{"compound": "Ca7Ge3N2", "space_group": "No. 139", "method": "r2SCAN", "volume [Å³/atom]": 23}
{"compound": "Nb3Ir", "space_group": "Pm-3n", "method": "r2SCAN", "bulk elastic modulus [GPa]": 234}
{"compound": "Ga2VTi3N2", "space_group": "No. 156", "system": "(10-10) slab", "method": "r2SCAN", "surface energy per unit area [J/m2]": 1.7}
{"compound": "Al5NbTi2", "space_group": "No. 127", "method": "r2SCAN", "enthalpy of formation [eV/atom]": -0.4}
{"compound": "thortveitite-type Mg2P2O7", "method": "AFQMC on cohesion (with the RPA's size correction)", "AFQMC cohesive energy [eV/atom]": 5.47, "correlation share of E_coh [%]": 34}
{"compound": "pilsenite (Bi4Te3)", "space_group": "R-3m", "expt.": "volume 34.22 Å³/atom (diffraction)", "method": "r²SCAN+D4", "volume [Å³/atom]": 35}
{"compound": "Cd2PtO4", "space_group": "Pbam", "method": "r2SCAN", "bulk elastic modulus [GPa]": 164}
{"compound": "wurtzite GaP", "space_group": "P63mc", "system": "(11-20) surface", "expt.": "GaP (F-43m): surface energy 0.94 J/m² ((110) face, fracture energy, fracture experiments)", "method": "r2SCAN", "surface energy per unit area [J/m2]": 0.8}
{"compound": "GaSc3", "space_group": "No. 194", "method": "r2SCAN", "enthalpy of formation [eV/atom]": -0.4}
{"compound": "As2TeSe2", "space_group": "No. 14", "system": "(010) slab", "method": "r2SCAN", "surface energy per unit area [J/m2]": 0.1}
{"compound": "InBi2Se4I", "space_group": "No. 12", "system": "light: 638, lifetime: 1, gap: HSE06, bands: semilocal, shift: -0.088", "method": "AMSET (on r²SCAN's bands)", "remark": "with an input set by hand", "μ_n in the cell [cm2/V·s]": 54.1, "hole mobility (μ_h) of the cell's absorber [cm2/V·s]": 5.9}
{"compound": "RuCa3O6", "space_group": "No. 14", "method": "HSE06", "calculated VBM–CBM gap [eV]": 0.9}